DFT results

Compound	Symmetry	System	Method	Remark	Result	lab value
Zn3S2Se	R3m, no. 160	biaxially strained by +4.5% in the (0001) plane	hybrid DFT (HSE06)	-	computed band-gap energy 2.6 eV	-
Cu3Ti	Fm-3m, no. 225	-	PET-OMat-S (machine-learned potential)	without LO-TO splitting	top zone-centre optical mode 264 cm⁻¹	-
Ba2RhPd	R3m, no. 160	+2.25% uniaxial deformation along [1-100]	HISS+SOC	-	mean atomic volume 39 Å³ per atom	-
Al3Ni2	Immm	-1% biaxial strain in the (100) plane	PET-MAD-S 1.6 (machine-learned potential)	-	E(ε) − E(0) 1.765 meV atom⁻¹; mean in-plane stress σ∥ (positive = tensile) -2.275 GPa	-
SbF3	Ama2, no. 40	-	HSE06+BSE	-	Eb^exc of the direct-exciton ground state 1.234 eV; excitation energy of the lowest-lying bright excitonic state 4.794 eV; BSE refractive index at 589 nm 1.907	refractive index 1.629 (powder, at 589 nm, greatest principal value, grain immersion in white light)
Au2MgSiO4	C2/m, no. 12	-	r²SCAN+D3(BJ)	-	mean atomic volume 11 Å³ per atom	-
CuYTe2	I-42d, no. 122	in the CuInTe2 lattice	HISS	-	computed direct band gap 2.269 eV	-
Ti3Au2NiInAl2	Amm2	on the lattice of Ti3Ir2NiInAl2	DFT-LDA	-	average DOS within approximately ±0.2 eV of the Fermi level 0.794 states/eV per atom	-
Ag2HgGeSe2Te2	Fmm2	-	hybrid DFT (HSE06)	-	electron effective mass 0.06 m_e	-
Zr3MoN4	Pmm2	-	DFT (PBEsol)	without LO-TO splitting	top zone-centre optical mode 653 cm⁻¹	-
TaAuAl	P63/mmc, no. 194	-	DFT-LDA	-	mean atomic volume 16 Å³ per atom	-
MgAs2O6	P-31m, no. 162	-	DFT (PBEsol)	-	orientationally averaged refractive index in the long-wavelength limit 1.931; linear birefringence (e-ray index minus o-ray index) -0.229	-
Sc2AsSe	R-3m, no. 166	in the Sc2AsS lattice	TM	-	computed band-gap energy 0.0 eV	-
CaAuAs	I41md, no. 109	-	PBEsol+D3(BJ)	doubtful: it includes the strain energy of another functional's geometry	ΔE relative to P63mc 94.26 meV atom⁻¹	-
ordered Ga2S2Te0.5Se0.5	Imm2, no. 44	-	r²SCAN+D3(BJ)	doubtful: it includes the strain energy of another functional's geometry	formation enthalpy -0.8 eV atom⁻¹	-
ZrHfAlC	P-3m1, no. 164	-	hybrid DFT (HSE06)	-	mean atomic volume 17 Å³ per atom	-